crystal  symmetry  system  functional  remark  result  expt.
GaAlN2  -  (11-20) film, about 8 Å thick, with In for the outermost Ga  HSE06@PBE  -  IP 6.02 eV  -
TiTaSi<sub>4</sub>  C2  Mo<sub>Ti</sub> center, 1 in every 5 substituted  DFT (r2SCAN)  -  lattice parameter a 3.526 Å; lattice constant b 13.84 Å; unit-cell parameter c 3.564 Å; average of the 10 shortest interatomic distances from the doping site 2.652 Å; change in average atomic volume 0.227 %  -
TiCrO4  Cmmm  (100) surface, 9.6 Å film  DFT-PBEsol  -  average nearest-neighbour interatomic distance 1.847 Å; film thickness (nucleus to nucleus) 8.801 Å; shortest interatomic distance 1.793 Å  -
Te-I(0001) slab  -  d<sub>slab</sub> = 6.0 Å  r²SCAN+rVV10  -  calculated E<sub>gap</sub> 0.50 eV  bulk Te (P3121): band gap 0.34 eV (300 K)
PtSiS(001) slab  P2<sub>1</sub>3  d<sub>slab</sub> = 5.8 Å  MACE-MPA-0 (machine-learned potential)  -  specific surface energy 0.27 J m⁻²  -
Sb<sub>4</sub>Se<sub>3</sub>Te<sub>3</sub>  C2/m  -  HSE06+D3(BJ)  -  calculated lowest direct bandgap 0.244 eV  -
RuGe(110) slab  Pm-3m  d<sub>slab</sub> = 4.3 Å  DFT-PBE  -  specific surface energy 1.40 J m⁻²  -
MgCd<sub>2</sub>S<sub>3</sub>(010) slab  Imm2  d<sub>slab</sub> = 18.4 Å  HSE06@PBE  -  calculated E<sub>gap</sub> 2.83 eV  -
hexagonal GaP(11-20) slab  -  d<sub>slab</sub> = 9.7 Å  DFT-PBE  -  IP 5.47 eV  GaP (F-43m): ionisation energy 6.01 eV
rock-salt ZrC(001) slab  Fm-3m  d<sub>slab</sub> = 9.4 Å  DFT (LDA)  -  WF 4.27 eV  ZrC (Fm-3m): work function 3.8 eV
AlZr(11-20) slab  P-6m2  d<sub>slab</sub> = 6.1 Å  DFT (r2SCAN)  doubtful: it includes the strain energy of another functional's geometry  specific surface energy 1.29 J m⁻²  -
Co<sub>2</sub>GeSi(001) slab  P2<sub>1</sub>  d<sub>slab</sub> = 13.5 Å  DFT-PBEsol  -  WF 4.60 eV  -
MgSnN<sub>2</sub>  R3m  v<sub>N</sub><sup>×</sup> center (next to 3 Mg and 1 Sn), 28-atom supercell, elemental reference states  DFT-PBE  doubtful: it includes the strain energy of another functional's geometry  E<sub>f</sub> 0.67 eV  -
L10 TiAl  -  -  PET-MAD-S 1.6 (machine-learned potential)  -  formation energy from the elements -0.46 eV/atom  formation enthalpy -72.7 kJ/mol
rhombohedral BN  -  two-dimensional crystal, 4-layer  r²SCAN+rVV10  -  calculated lowest direct bandgap 4.987 eV  BN (hexagonal (layered), P63/mmc): smallest direct gap 6.42 eV (film, 300 K, photocurrent excitation spectroscopy)
hexagonal InN(10-10) slab  -  d<sub>slab</sub> = 15.3 Å  DFT (r2SCAN)  -  average nearest-neighbour interatomic distance 2.122 Å; film thickness (nucleus to nucleus) 13.30 Å; shortest interatomic distance 2.041 Å  -
Pt<sub>2</sub>CoNiGa<sub>3</sub>Al<sub>3</sub>  Pm  -  PET-OMat-S (machine-learned potential)  -  bulk modulus B<sub>0</sub> 132 GPa  -
GaAl<sub>4</sub>As<sub>5</sub>(010) slab  Cm  d<sub>slab</sub> = 8.0 Å  DFT (r2SCAN)  -  average nearest-neighbour interatomic distance 2.430 Å; film thickness (nucleus to nucleus) 6.495 Å; shortest interatomic distance 2.418 Å  -
Al3AsSb2  P3m1  -  hybrid DFT (HSE06)  -  calculated E<sub>gap</sub> 1.02 eV  -
W2VMoSi8  P-1  -  DFT-PBE  -  volume 13.5 A^3/atom  -
orthorhombic-I HfO<sub>2</sub>(001) slab  Pbca  d<sub>slab</sub> = 10.1 Å  DFT-PBEsol  -  IP 7.23 eV  -
In3AlN4  Pm  -  DFT-PBE  -  calculated E<sub>gap</sub> 0.30 eV  -
CoNiB<sub>2</sub>(010) slab  Amm2  d<sub>slab</sub> = 5.7 Å  DFT-PBEsol  -  density of electronic states g(E) within roughly 0.2 eV on either side of the Fermi level 0.668 states/eV per atom  -
Hf<sub>2</sub>GeSiTe<sub>2</sub>  P-4m2  vanadium-for-hafnium substitution, 1 in every 8 substituted  DFT-PBEsol  -  density of electronic states g(E) within roughly 0.4 eV on either side of the Fermi level 0.292 states/eV per atom  -